{"compound": "Ga2BN2P", "space_group": "#44", "method": "HSE", "theoretical direct gap Eg,dir [eV]": 2.397}
{"compound": "osmium diselenide (OsSe2)", "space_group": "#205", "method": "GGA-PBEsol", "highest Γ-point phonon frequency of the simulation cell [1/cm]": 275.6, "Poisson's ratio from the Hill-averaged bulk and shear moduli": 0.238, "longitudinal sound speed in the polycrystalline material [km/s]": 5.519, "transverse sound velocity vt of the polycrystalline aggregate [km/s]": 3.235, "θD^el [K]": 411.3}
{"compound": "TiWRu2", "space_group": "#63", "method": "r²SCAN", "average DOS within approximately ±0.2 eV of the Fermi level [states/eV per atom]": 0.892}
{"compound": "Zr2Nb2CN3", "space_group": "#65", "method": "GGA-PBEsol", "volume [Å³ per atom]": 11.4}
{"compound": "Ga3GeCN3", "space_group": "#6", "system": "on the lattice of Ga3SiCN3", "method": "r²SCAN", "mean NN distance [angstrom]": 1.905, "avg. NN distance at the Ge site (4 neighbors) [angstrom]": 1.889}
{"compound": "FrAgCu2Se2", "space_group": "#12", "method": "r²SCAN", "hole conductivity effective mass (directional harmonic mean) [mₑ]": 0.633}
{"compound": "zinc silicate (Zn2SiO4)", "space_group": "#121", "system": "at 3 GPa", "method": "r²SCAN", "mean κ_lat (T = 300 K) [W/(m·K)]": 16.83, "phonon thermal conductivity perpendicular to the c-axis at 300 K [W/(m·K)]": 14.38, "c-axis component of the lattice thermal conductivity tensor at 300 K [W/(m·K)]": 21.73, "average lattice thermal conductivity of the isotopically pure crystal at 300 K [W/(m·K)]": 17.50}
{"compound": "AgPt", "space_group": "P4/nmm", "system": "4 + 4 superlattice", "method": "PET-OMAD-S (machine-learned potential)", "volume [Å³ per atom]": 15.7}
{"compound": "Mn4BC", "space_group": "#97", "method": "GGA-PBEsol", "softest optical mode frequency at q = 0 (negative if unstable) [1/cm]": -128.7}
{"compound": "BaMg2AgIn", "space_group": "#107", "method": "vdW-DF", "formation energy from the elements [eV/atom]": -0.33}
{"compound": "Cs2MgI2Br2", "space_group": "I4/mmm", "method": "PET-OMAD-S (machine-learned potential)", "formation energy from the elements [eV/atom]": -1.67}
{"compound": "Ca2Ag8ZnHg", "space_group": "#187", "system": "on the lattice of Sr2Ag8ZnHg", "method": "HSE", "theoretical bandgap energy [eV]": 0.00}
{"compound": "In3GaAl2N6", "space_group": "P3m1", "system": "+1.2% biaxial strain in the (0001) plane", "method": "HSE", "length of lattice vector a [angstrom]": 3.365, "cell parameter along the c axis [angstrom]": 16.22, "crystal density [g/cm³]": 5.765, "mean NN distance [angstrom]": 1.982, "shortest center-to-vertex distance in the In coordination polyhedron [angstrom]": 2.097, "maximum first-shell bond length around indium [angstrom]": 2.183}
{"compound": "pyrochlore scandium disilicate", "system": "at 2 GPa", "method": "GGA-PBEsol", "remark": "doubtful: two programs disagree under PBEsol", "softest optical mode frequency at q = 0 (negative if unstable) [1/cm]": 14.47}
{"compound": "CdInAlO4", "space_group": "#74", "method": "GGA-PBEsol", "θD^el [K]": 447.9}
{"compound": "HfWSe2Te2", "space_group": "#187", "method": "rVV10", "crystal density [g/cm³]": 8.369, "mean NN distance [angstrom]": 2.754, "length of lattice vector a [angstrom]": 3.583, "cell parameter along the c axis [angstrom]": 13.84, "avg. NN distance at the W site (6 neighbors) [angstrom]": 2.628}
{"compound": "Mo2ZrCN2", "space_group": "#139", "method": "PET-OMat-S (machine-learned potential)", "highest Γ-point phonon frequency of the simulation cell [1/cm]": 691.5}
{"compound": "Ca3Al2As4", "space_group": "#15", "method": "r²SCAN", "softest optical mode frequency at q = 0 (negative if unstable) [1/cm]": 72.39}
{"compound": "ScGaAlN3", "space_group": "#107", "system": "+4.5% biaxial strain in the (110) plane", "method": "PET-MAD-S 1.6+D3(BJ) (machine-learned potential)", "volume [Å³ per atom]": 10.2}
{"compound": "Ga4B3P7", "space_group": "#160", "method": "PET-OMAD-S (machine-learned potential)", "formation energy from the elements [eV/atom]": -0.18}
{"compound": "RbZn2BO3Cl2", "space_group": "#155", "system": "at 3 GPa", "experiment": "RbZn2BO3Cl2 (R32) at ambient pressure: optical gap 6.26 eV (UV absorption)", "method": "GGA-PBEsol", "theoretical bandgap energy [eV]": 3.99}
{"compound": "Rb4I3BrF4", "space_group": "#38", "method": "HSE", "formation energy from the elements [eV/atom]": -1.86}
{"compound": "Hf3TiCN3", "space_group": "#221", "method": "MACE-MPA-0 (machine-learned potential)", "formation energy from the elements [eV/atom]": -1.65}
{"compound": "Sr5TeS3Se", "space_group": "#8", "method": "HSE", "theoretical bandgap energy [eV]": 2.59}
{"compound": "SrAgP", "space_group": "#187", "system": "on the lattice of SrPdP", "method": "r²SCAN", "mean NN distance [angstrom]": 2.681, "avg. NN distance at the Ag site (3 neighbors) [angstrom]": 2.387}
{"compound": "AgTlSe", "space_group": "Pnma", "method": "GGA-PBEsol", "Voigt–Reuss–Hill shear modulus [GPa]": 14.10, "Young's modulus (Voigt–Reuss–Hill average) [GPa]": 38.88, "Poisson's ratio from the Hill-averaged bulk and shear moduli": 0.379, "longitudinal sound speed in the polycrystalline material [km/s]": 2.796, "transverse sound velocity vt of the polycrystalline aggregate [km/s]": 1.234}
{"compound": "FeRh3Al2", "space_group": "#123", "system": "+1.5% uniaxial strain along [100]", "method": "LDA", "magnetic moment [μB/atom]": 0.67}
{"compound": "AgAl3P2Te2", "space_group": "#115", "method": "PET-MAD-S 1.6 (machine-learned potential)", "formation energy from the elements [eV/atom]": -0.54}
{"compound": "VTaC2", "space_group": "#166", "method": "r2SCAN+SOC", "average DOS within approximately ±0.2 eV of the Fermi level [states/eV per atom]": 0.397, "mean Fermi velocity ⟨vF⟩ [10⁵ m/s]": 4.970}
{"compound": "Ag2CuAsO4", "space_group": "#1", "method": "r²SCAN", "volume [Å³ per atom]": 13.5}
{"compound": "Sc3CuGa2AlGe2", "space_group": "#38", "method": "GGA-PBEsol", "formation energy from the elements [eV/atom]": -0.67}
{"compound": "ordered Cs0.4Rb0.6H", "space_group": "#12", "method": "r2SCAN+D4", "remark": "doubtful", "effective mass of electrons [mₑ]": 0.54}